DFT results

Compound & Symmetry & Case & Theory & Atomic volume [Å3/atom] & expt. \\
\hline
MgLaNO & Pmc21 & - & LDA & 15.6 & - \\
SrMg2Zn2 & C2/m & - & BEEF-vdW & 25.9 & - \\
strontium gallate & P2₁/m & - & PBEsol & 12.1 & SrGa2O4 (P21/c): volume = 14.42 Å³/atom (diffraction) \\
ZrZn2 & P63/mmc & - & PET-OMAD-S (machine-learned potential) & 16.6 & ZrZn2 (Fd-3m): volume = 16.86 Å³/atom (diffraction) \\
Cs₃Au₂Br & Immm & at 2 GPa & PET-OMat-S (machine-learned potential) & 43.5 & - \\
A15 Nb₃Au & - & - & r2SCAN & 17.7 & volume = 17.66 Å³/atom (diffraction) \\
Al & Cmcm & - & HSE06 & 17.5 & Al (Fm-3m): volume = 16.60 Å³/atom (diffraction) \\
MgMo₂O₄ & Fd3̄m & at 12 GPa & MS-PBEl & 10.7 & - \\
dipotassium telluride & P4/nmm & - & PBEsol+D3 & 39.5 & K2Te (Fm-3m): volume = 46.50 Å³/atom (diffraction) \\
Ga₇P₆Sb & R3m & - & GFN1-xTB (tight binding) & 23.3 & - \\
In2Al3N4As & R3m & - & PBEsol & 14.1 & - \\
Ti2Mo2GeSi & P4mm & - & PBEsol & 15.4 & - \\